optB88-vdW predicts that ScLiBr₄ in #10 (remark: doubtful) has a hole conductivity effective mass (directional harmonic mean) of 1.184 m_0.
GGA-PBEsol gives ordered LaIn₀.₅Ga₀.₅ in #123 (remark: without LO-TO splitting) a maximum zone-center phonon frequency (no LO-TO splitting) of 121 1/cm.
r2SCAN+D4 predicts that CdZn₂TeO₆ in #146 has an atomic volume of 11 Å3/atom.
When AlCo2Cr (Fm-3m) is measured, the saturation moment per atom is 0.325 μB (low temperature compared to Tc, SQUID magnetometry). HSE gives AlCo₂Cr in #139 a net magnetization of 0.8 μ_B/atom.
r²SCAN predicts that AlMg₂NaS₄ in #121 has an average κL at 300 K of 7.721 W m-1 K-1, a basal-plane (⊥ c) lattice thermal conductivity at T = 300 K of 8.009 W m-1 K-1, a c-axis component of the lattice thermal conductivity tensor at 300 K of 7.147 W m-1 K-1 and a Tr(κL)/3 at 300 K with zero isotopic mass variance of 7.806 W m-1 K-1.
HSE03 predicts that TaZr in #129 has a DOS within ~0.2 eV of EF of 1.105 states/eV per atom, an average Fermi velocity of 4.088 10⁵ m/s, an arithmetic mean of the Voigt and Reuss shear moduli of 52.50 GPa, an aggregate Young's modulus Y (VRH) of 137.9 GPa, a C11 of 199.0 GPa and a C12 of 84.77 GPa.
r2SCAN+SOC gives ordered Mg₀.₅Zn₀.₅PbAs₂ in #82 an atomic volume of 28 Å3/atom.
As measured, CaF2 (fluorite, Fm-3m) has a smallest direct gap of 11.7 eV (single crystal, Γ15-Γ1 interband transition, above exciton peak, reflection spectra). r²SCAN gives cotunnite-type CaF₂ a computed min. direct gap of 8.727 eV.
GGA-PBEsol gives AlSc₃Si₂ in #71 (+2.25% shear strain between [100] and [010]) a computed electronic band gap of 0.0 eV.
When PtS (P42/mmc) is measured, the band gap is 1.4 eV (powder, diffuse reflectance). HSE gives PtS in P42/mmc a computed min. direct gap of 1.764 eV.
r2SCAN+D3(BJ)-ATM predicts that NaLi2O3 in R32 has a hole conductivity effective mass (directional harmonic mean) of 2.251 m_0 and a highest zone-center phonon frequency of the computed cell of 796.7 1/cm.
GGA-PBEsol gives SnCd₂Mg in #123 an incompressibility of 54 GPa.
GGA-PBEsol gives BiAgOSe in #129 (-1.5% biaxial strain in the (110) plane) a strain energy per atom of 4.127 meV atom⁻¹ and a mean in-plane normal stress in the tension-positive convention of -2.446 GPa.
r²SCAN predicts that YZrN2 in P4/mmm has a basal-plane ρe-ph at 300 K of 19.55 micro-ohm cm, a ρph(300 K) along c of 17.38 micro-ohm cm, an electron-phonon coupling strength λ of 0.580 and an electronic mean free path ℓ at 300 K of 6.833 nm.
HSE gives AgP₃O₆ in #10 a computed min. direct gap of 2.802 eV and a hole conductivity effective mass (directional harmonic mean) of 1.177 m_0.
GGA-PBEsol predicts that SrZn2F6 in P-31m (+2% uniaxial strain along [1-100], other dimensions held) (remark: without LO-TO splitting) has a maximum zone-center phonon frequency (no LO-TO splitting) of 428 1/cm.
AM05 predicts that TaRu2 in Cmmm has a DOS within ~0.2 eV of EF of 0.983 states/eV per atom.
r²SCAN predicts that Mn₄TiSc in #216 (remark: doubtful) has a formation energy from the elements of 0.0 eV/atom.
GGA-PBEsol predicts that KHBr₂ in #166 (-2.4% uniaxial strain along [1-100]) (remark: without LO-TO splitting) has a maximum zone-center phonon frequency (no LO-TO splitting) of 976 1/cm.
GGA-PBEsol predicts that Zr₃La in #65 has an incompressibility of 73 GPa.
HSE predicts that Ga₄Pt₃La in #123 has a DOS within ~0.2 eV of EF of 0.465 states/eV per atom.
PET-OMat-S (machine-learned potential) predicts that Pb5Ge4Si3 in P3m1 has a softest optical mode frequency at q = 0 (negative if unstable) of 14.31 1/cm.
HSE gives AlSc₂N₃ in #15 a density of 4.244 g cm⁻³, a mean nearest-neighbour (NN) spacing of 2.125 Å, an a of 5.315 Å, a b-axis lattice constant of 9.293 Å, a cell length c of 5.317 Å and a β angle of the conventional unit cell of 108.7 deg.
N12 gives Al₆Cu₂RhPt₃ in #107 (+2% biaxial strain in the (001) plane) (remark: doubtful) a strain energy per atom of 5.029 meV atom⁻¹.
r²SCAN gives ordered Mg₁.₅Cd₁.₅Pt₂Au in #139 a formation energy from the elements of -0.6 eV/atom.
r²SCAN gives Ta3NbMo2 in P4/mmm an atomic volume of 17 Å3/atom.
GGA-PBEsol gives KHTe in #11 (remark: doubtful) an average electron effective mass of 0.64 m_0.
PET-OMat-S (machine-learned potential) predicts that TiZn2Ga in P4/mmm has a C44 of 67.85 GPa, a νH of 0.242, a longitudinal wave speed cL in a polycrystal of 5.080 km s⁻¹, a polycrystalline transverse sound velocity of 2.964 km s⁻¹ and a θD from the mean sound velocity of 395.8 K.
MACE-MPA-0 (machine-learned potential) gives η-Ti₃N₂ (at 15 GPa) (remark: without LO-TO splitting) a maximum zone-center phonon frequency (no LO-TO splitting) of 592 1/cm.
LDA predicts that AlRuBi₂O₆ in #148 (remark: doubtful: it includes the strain energy of another functional's geometry) has a formation energy from the elements of -1.9 eV/atom.
HSE predicts that InSb2O4Br in P4/mmm has a formation energy from the elements of -1.3 eV/atom.
r2SCAN+rVV10 gives ordered AuTlI₁.₅Br₂.₅ in #1 (-1.5% biaxial strain in the (001) plane) an a of 7.730 Å, a b-axis lattice constant of 7.790 Å, a cell length c of 8.485 Å, a density of 6.442 g cm⁻³, a mean nearest-neighbour (NN) spacing of 2.649 Å and a min. Tl–1NN distance of 3.307 Å.